Calculated properties

WC gives a Pt atom occupying an Al lattice site in CsCl-type FeAl (1 in 16) (remark: doubtful) a net μ$_{spin}$ per cell of 9.328 Bohr magnetons.
HSE gives Al substituting for Ge in BaRh3Ge2 [P6/mmm] (1 in 12) a density of states within about 0.4 eV of the Fermi energy of 0.288 states/eV per atom.
r²SCAN predicts that the (010) surface of GdF3 [Pnma] (10.4 Å film) has an ionisation energy of 9.3 eV.
HSEsol predicts that a neutral Sn vacancy (site 2 of 2) in SnO2 [Pnma] (48-atom cell) (remark: doubtful) has a computed widest DOS gap near the Fermi level E$_F$ of 1.198 eV. In the lab, SnO2 (P42/mnm) shows a band gap of 3.5 eV (n-type electrode).
HSE predicts that ordered In$_{0.6}$Ga$_{0.4}$P$_{0.2}$As$_{0.8}$ [Cm] has a computed bandgap energy of 0.8 eV.
HSE predicts that a Cr atom occupying a Mo lattice site in ZnMoO$_4$ [P2$_1$/c] (1 in 4) has a computed widest DOS gap near the Fermi level E$_F$ of 4.675 eV and a computed HOMO-LUMO gap of 4.675 eV. Experiment gives ZnMoO4 (P2/c) an optical gap of 3.17 eV (at an unstated temperature, by optical absorption, on a powder of microcrystals).
GGA-PBEsol predicts that an ordered CrW$_{0.5}$Mo$_{0.5}$N$_2$(11$\bar{2}$0) slab [P$\bar{6}$m2] (7.0 Å film) (remark: doubtful) has a density of states within about 0.2 eV of the Fermi energy of 0.565 states/eV per atom, a near-E$_F$ spin polarization of -9.00 % and a maximum local spin moment of 1.543 Bohr magnetons.
GGA-PBEsol gives Na$_2$MoF$_6$ [P$\bar{3}$1m] a net magnetization of 0.2 Bohr magnetons per atom.